1. Hg$_3$AgNb$_6$ (space group Amm2): PET-MAD-S 1.6 (machine-learned potential) transverse elastic wave velocity in the polycrystal 1.832 km s⁻¹, Θ$_D$ (elastic) 231.3 K
2. ordered GaSe$_{0.5}$S$_{0.5}$ (space group Cm): DFT (LDA) V/N 22.1 Å³ per atom
3. LiLa2SbO6 (space group P21/c), (010) surface, 5.7 Å film: DFT (r2SCAN) theoretical E$_g$^dir 2.931 eV
4. Pt$_8$Ti (space group I4/mmm): DFT (r2SCAN) V/N 15.2 Å³ per atom; vs measured: volume 14.96 Å³/atom (diffraction)
5. MgF$_2$, (110) slab, about 10 Å thick: HISS electron affinity 2.04 eV
6. Al2BP2As (space group I-4m2), (100) surface, 5.5 Å film: mBEEF theoretical E$_g$ 0.00 eV
7. FeCo4 (space group I4/m), (100) surface, 9.4 Å film: DFT (r2SCAN) DOS near E$_F$ (about ±0.2 eV) 0.792 states/eV per atom, spin polarisation near the Fermi level -68.01 %, highest spin magnetic moment among all atomic sites 3.149 μB
8. hexagonal-diamond Ge (space group P63/mmc), Be substituting for Ge, 25% Be: mBJ reflectance at 589 nm 36.29 %, 589 nm refractive index 1.103, k (589 nm) 1.582, 193 nm refractive index 1.115, k (193 nm) 2.396
9. CoTi$_2$ (space group I4/mcm), neutral Ti-on-Co antisite (TiCo), 24-atom cell: DFT (LDA) DOS near E$_F$ (about ±0.4 eV) 1.393 states/eV per atom
10. ordered CdS$_{0.6}$Se$_{0.4}$ (space group C2): DFT (r2SCAN) unit-cell parameter a 13.36 angstrom, lattice parameter b 5.979 angstrom, unit-cell edge length c 9.450 angstrom
11. NiV$_2$TiSi$_2$ (space group R$\bar{3}$m), (11$\bar{2}$0)-oriented surface, 3.7 Å film: DFT (r2SCAN) DOS near E$_F$ (about ±0.2 eV) 1.093 states/eV per atom
12. GaScY, (100) slab, about 8 Å thick (on the ordered crystal's own axes), with In for the outermost Ga: hybrid DFT (HSE06) electron work function 4.15 eV
13. Ga$_2$InAs$_2$Sb (space group I$\bar{4}$m2), Si substituting for Ga (SiGa), 1 in 10: AM05 (remark: doubtful: it includes the strain energy of another functional's geometry) ΔE$_{sub}$ 0.83 eV
14. PdSc$_2$Si$_2$, (100) slab, about 13 Å thick (on the ordered crystal's own axes): hybrid DFT (HSE06) theoretical E$_g$ 0.00 eV
15. InCuPtMg (space group F$\bar{4}$3m), (110)-oriented surface, 4.5 Å film: hybrid DFT (HSE06) electron work function 3.77 eV
16. TaVFe4 (space group F-43m): PBEsol+DMFT maximum long-time d-shell magnetic moment in the paramagnetic phase 0.823 μB, maximum instantaneous local moment of a d shell 2.051 μB